Calculations on a neutral In vacancy in In2PAs (P-4m2) (32-atom cell) with DFT-HSE06 (remark: doubtful: the step to a band edge, which was taken from another method's bands, may not hold here) yield a computed largest gap near EF of 0.424 eV and a computed highest occupied to lowest unoccupied eigenvalue gap of 0.000 eV.
Calculations on carbon substituting for nitrogen (C_N) in GaScN2 (R-3m, No. 166) (1-in-14 replacement) with DFT-PBEsol yield a computed largest gap near EF of 1.120 eV and a computed highest occupied to lowest unoccupied eigenvalue gap of 0.000 eV.
With optB88-vdW, we obtain for rubidium fluorosulfite (P21/m, No. 11) a computed largest gap near EF of 4.225 eV and a computed highest occupied to lowest unoccupied eigenvalue gap of 4.225 eV.
Calculations on Al2InN3 (P3m1, No. 156) with AM05 yield a computed largest gap near EF of 0.746 eV and a computed highest occupied to lowest unoccupied eigenvalue gap of 0.746 eV.
With DFT-r2SCAN, we obtain for arsenic substituting for sulfur (As_S) in sulvanite-type copper tantalum sulfide (P-43m, No. 215) (12.5% As-doped) a computed largest gap near EF of 1.777 eV and a computed highest occupied to lowest unoccupied eigenvalue gap of 0.000 eV. Measurements on undoped Cu3TaS4 (P-43m) find an optical gap of 2.7 eV (at an unstated temperature, by optical absorption).
Calculations on Cr2Rb3Cl9 (P63/mmc, No. 194) with DFT-r2SCAN yield a computed largest gap near EF of 2.435 eV and a computed highest occupied to lowest unoccupied eigenvalue gap of 2.435 eV.
With HSE06+D3(BJ), we obtain for Cl substituting for Br in SrHBr (P4/nmm) (1 in 16) a computed largest gap near EF of 4.828 eV and a computed highest occupied to lowest unoccupied eigenvalue gap of 4.828 eV.
Calculations on niobium substituting for titanium (Nb_Ti) in barium titanate (Pmm2, No. 25) (25% Nb doping, -1% biaxial strain in the (100) plane) with DFT (LDA) yield a computed largest gap near EF of 1.931 eV and a computed highest occupied to lowest unoccupied eigenvalue gap of 0.000 eV. In the lab, BaTiO3 (P4mm) shows a band gap of 3.2 eV (undoped).